Sr5V3O12Cl (P63/m): calculated and measured properties

Volume
- calculated, r²SCAN: 15.72 Å³/atom
- expt.: 15.70 Å³/atom (diffraction)